{"compound": "monoclinic Al₂As₄Ba₂Mg", "space_group": "C2/m", "method": "DFT (r2SCAN)", "mean atomic volume [Å³ per atom]": 25.8}
{"compound": "trigonal F₂HfO₆P₂", "space_group": "P-3m1", "method": "SCAN+rVV10", "mean atomic volume [Å³ per atom]": 13.1}
{"compound": "tetragonal Ni₅Sc₄Sr", "space_group": "P4/mmm", "method": "DFT (r2SCAN)", "mean atomic volume [Å³ per atom]": 16.9}
{"compound": "FeIr5In4", "space_group": "P4/mmm", "method": "DFT (r2SCAN)", "mean atomic volume [Å³ per atom]": 16.1}
{"compound": "orthorhombic ordered Hf₀.₆Ti₀.₄C", "space_group": "Immm", "method": "MACE-MPA-0 (machine-learned potential)", "mean atomic volume [Å³ per atom]": 11.7}
{"compound": "hexagonal Pd₅Pt", "space_group": "P-6m2", "method": "DFT (r2SCAN)", "mean atomic volume [Å³ per atom]": 15.0}
{"compound": "rhombohedral AgCu₂S₈Ti₃", "space_group": "R-3m", "method": "DFT (r2SCAN)", "mean atomic volume [Å³ per atom]": 18.3}
{"compound": "triclinic AgBr₃Cl₃KRe", "space_group": "P1", "method": "DFT (PBEsol)", "mean atomic volume [Å³ per atom]": 29.6}
{"compound": "tetragonal ordered Sn₀.₅Ge₀.₅Pb₃", "space_group": "P-42m", "method": "SCAN", "mean atomic volume [Å³ per atom]": 37.8}
{"compound": "Ba2Sr2Zn3F14", "space_group": "P3", "method": "DFT (r2SCAN)", "mean atomic volume [Å³ per atom]": 14.4}
{"compound": "rhombohedral AlPdY₄Zn₂", "space_group": "R-3m", "method": "PET-OMat-S (machine-learned potential)", "mean atomic volume [Å³ per atom]": 22.7}
{"compound": "orthorhombic AgAs₂Ba₂Cu", "space_group": "Amm2", "method": "DFT (r2SCAN)", "mean atomic volume [Å³ per atom]": 31.1}
{"compound": "monoclinic BiO₂SbSr₂Te₃", "space_group": "Cm", "method": "DFT (r2SCAN)", "mean atomic volume [Å³ per atom]": 28.2}
{"compound": "trigonal Li₂Nb₂SSe₃", "space_group": "P3m1", "method": "r2SCAN+D3(BJ)-ATM", "mean atomic volume [Å³ per atom]": 17.3}
{"compound": "MgS", "space_group": "F-43m", "method": "AFQMC", "mean atomic volume [Å³ per atom]": 22.5, "experimental value": "MgS (Fm-3m): volume 17.61 Å³/atom (diffraction)"}
{"compound": "Mg2GaPN4", "space_group": "Pmn21", "method": "hybrid DFT (HSE06)", "mean atomic volume [Å³ per atom]": 10.9}
{"compound": "tetragonal Cu₂PrSi₂", "space_group": "I4/mmm", "method": "DFT (PBEsol)", "mean atomic volume [Å³ per atom]": 15.9}
{"compound": "orthorhombic C₄LuMn₄Sc", "space_group": "F222", "method": "HSE12s", "mean atomic volume [Å³ per atom]": 10.6}
{"compound": "monoclinic Br₈I₄K₃RbTe₂", "space_group": "Pm", "method": "hybrid DFT (HSE06)", "mean atomic volume [Å³ per atom]": 39.9}
{"compound": "Na3Ba3SbBi2", "space_group": "P-62m", "method": "MACE-MPA-0 (machine-learned potential)", "mean atomic volume [Å³ per atom]": 37.2}
{"compound": "Cs2Li2CdHgSe4", "space_group": "C222", "method": "N12", "mean atomic volume [Å³ per atom]": 28.5}
{"compound": "rhombohedral Au₅Sn", "space_group": "R32", "method": "DFT (LDA)", "mean atomic volume [Å³ per atom]": 17.4, "experimental value": "volume 17.88 Å³/atom (diffraction)"}
{"compound": "Ti3Co2Ga3", "space_group": "P-62m", "method": "DFT (PBEsol)", "mean atomic volume [Å³ per atom]": 13.9}
{"compound": "ScAl5N6", "space_group": "P31m", "method": "DFT (r2SCAN)", "mean atomic volume [Å³ per atom]": 11.0}